r2SCAN run on NaCdGeAs2 (P-1), (1-10) surface finished: E_surf = 0.4 J/m2
HSE06 run on Ba1 Cl1 N3 (No. 11) finished: cell volume per atom = 20 A^3/atom
r2SCANh run on Hg2SnSiP4 (I-4) finished: computed Eg = 1.3 eV
r2SCAN+rVV10 run on Sr2TmNbO6 (strontium thulium niobium oxide) (No. 44) finished: cell volume per atom = 14 A^3/atom
an optimally tuned hybrid (PBE-based, with a spin-orbit correction) run on Al2 Cu2 S3 Se1 (No. 5) finished: computed optimally tuned hybrid-functional separation between the lowest direct gap and the fundamental gap = 0.00 eV
r2SCAN+rVV10 run on HoInS2 (holmium indium sulfide) (No. 166) finished: cell volume per atom = 25 A^3/atom
r2SCAN run on Zr3GaC2 (P63/mmc) finished: minimum swap energy ΔE_swap over pairs of unlike atoms = 4.81 eV
HSE06 run on Ba2 O6 Pb1 Te1 (No. 12) finished: cell volume per atom = 16 A^3/atom
HSE06 run on orthorhombic chromium(III) vanadate (No. 63) finished: computed minimum direct band gap = 3.96 eV
r2SCAN+U+rVV10 run on F19 Fe10 O1 (No. 38) finished: bulk modulus B = 117 GPa
r2SCAN run on S1 Sb3 Zr5 (No. 193) finished: cell volume per atom = 21 A^3/atom
DD-r2SCANH with spin-orbit coupling run on CdI2-type stannic selenide finished: DD-r2SCANH minimum direct gap minus fundamental gap = 0.62 eV
B3LYP run on Ba7GaTa16O48 (Cm) (remark: the magnetic order is undecided) finished: largest local moment = 0.21 μ_B, saturation magnetisation μ_0M_s = 0.01 T
a hydrogen-like model (on r2SCAN's band mass) run on Ag6 O8 S1 Si1 (No. 141), H_{i} defect (remark: a hydrogen-like estimate) finished: donor level below the CBM = 0.12 eV, min(ET − EV, EC − ET) for the deepest defect level = 0.12 eV
r2SCAN run on Ga2Se3 (C2/c) finished: cell volume per atom = 26 A^3/atom [experiment: Ga2Se3 (Cc): volume 24.56 Å³/atom (diffraction)]
r2SCANh run on Mg7HgZn4O12 (magnesium mercury zinc oxide) (No. 156) finished: cell volume per atom = 10 A^3/atom